Crystal & Space group & Case & expt. & Functional & Result \\
\hline
cubic Ni1 Sc1 & Pm-3m, no. 221 & - & formation enthalpy = -89.3 kJ/mol (give or take 0.024, by direct synthesis calorimetry) & r2SCAN+rVV10 & E$_{form}$ -0.46 eV per atom \\
orthorhombic barium zinc oxysulfide & Cmcm, no. 63 & - & volume = 19.47 Å³/atom (240 K, diffraction) & rVV10 & volume 20.0 Å³/atom \\
defect chalcopyrite ZnGa2Se4 & I-4 & - & band gap = 2.2 eV (defect chalcopyrite, 298 K, approximate) & OFR2 & calculated minimum direct energy gap 1.73 eV \\
cubic Laves phase GdRh$_{2}$ & - & - & saturation moment per atom = 2.27 μB (cubic Laves) & PBE & total magnetic moment per atom 2.33 Bohr magnetons per atom \\
diamond-cubic Ge & Fd-3m & - & longitudinal speed of sound = 5.41 km/s, transverse speed of sound = 3.2 km/s (cubic), Debye temperature = 370 K (diamond, 0 K) & BLYP & longitudinal velocity of sound 4.61 km/s; transverse acoustic velocity 2.92 km/s; Debye temperature 323 K \\
orthorhombic titanium(III) oxychloride & Pmmn, no. 59 & - & - & vdW-DF-cx & total magnetic moment per atom 0.00 Bohr magnetons per atom \\
monoclinic Cu1 Hg1 O6 Se2 & P2$_{1}$/c, no. 14 & at the r²SCAN equilibrium geometry & - & HISS & calculated minimum direct energy gap 4.75 eV \\
FeSi-type osmium monosilicide & P2$_{1}$3, no. 198 & - & volume = 13.22 Å³/atom (diffraction) & B3LYP & volume 14.0 Å³/atom \\